First-principles data

Ga4C [P-43m, cubic]; r²SCAN; volume 15.9 Å³ per atom
Fe2NiCu2 [Immm, orthorhombic]; SevenNet-0 (machine-learned potential); volume 11.4 Å³ per atom
MnP-type PtGe, -2% strain applied along the [010] axis; GGA-PBEsol; volume 16.3 Å³ per atom; vs experiment: unstrained PtGe (Pnma): volume 16.08 Å³/atom (diffraction)
Cr3SiO8 [Pmmm, orthorhombic], +0.8% strain applied along the [001] axis; PET-OMat-S (machine-learned potential); volume 9.6 Å³ per atom
cubic CsCdCl3; r²SCAN; volume 29.2 Å³ per atom; vs experiment: volume 28.12 Å³/atom (diffraction)
InGaPSb [Pmm2]; MACE-MPA-0 (machine-learned potential); volume 28.0 Å³ per atom
Cd2ZnS3 [I-4m2, tetragonal], (001) biaxial strain, ε = -1.5%; PET-OMat-S (machine-learned potential); volume 23.8 Å³ per atom
Rb2MnTe2 [Ibam, orthorhombic], (001) biaxial strain, ε = -2.25%; PET-OMat-S (machine-learned potential); volume 39.7 Å³ per atom; vs experiment: unstrained Rb2MnTe2 (Ibam): volume 39.08 Å³/atom (diffraction)
zinc-blende Si0.5Ge0.5, (110) biaxial strain, ε = +3.6%; Tersoff (force field); volume 22.4 Å³ per atom
ordered W0.5Mo0.5Te2 [P-3m1, trigonal], (0001) biaxial strain, ε = -1%; rev-vdW-DF2; volume 25.0 Å³ per atom
IrPd2Au3 [C2/m, monoclinic], (100) biaxial strain, ε = -1.6%; GGA-PBEsol; volume 15.6 Å³ per atom
CoAg [P-6m2, hexagonal], (11-20) biaxial strain, ε = -1%; MACE-MPA-0 (machine-learned potential); volume 14.6 Å³ per atom